| compound | space group | case | lab value | method | calculated smallest direct gap [eV] |
|---|---|---|---|---|---|
| BiSbSeTe2 | R3m | sheet, 1 layer | - | LDA | 1.075 |
| monoclinic S4Se2W3 | #8 | - | - | HSE06@PBE | 1.855 |
| 2H-AlN | - | - | band gap 5.9 eV | LDA | 4.071 |
| monoclinic GeMgO3 | #12 | (100) facet, slab thickness = 5.3 Å | bulk GeMgO3 (Pbca): optical gap 5.68 eV (polycrystal, 295 K, diffuse reflectance) | PBEsol | 1.876 |
| 1T-HfSe2 | P-3m1 | sheet, 2 layers | bulk HfSe2 (1T, P-3m1): smallest direct gap 2.02 eV (reflectivity) | LDA | 1.280 |
| monoclinic Cu2GeS3 | - | (010) facet, slab thickness = 16.7 Å | bulk Cu2GeS3 (Cc): band gap 1.59 eV (exciton photoluminescence) | r2SCAN | 0.608 |
| orthorhombic GeNNaO | #29 | (100) facet, slab thickness = 8.4 Å | - | PBE | 2.241 |
| orthorhombic CaO3Ti | - | - | smallest direct gap 3.5 eV (orthorhombic perovskite, Gamma-Gamma, approximate) | PBEsol | 2.430 |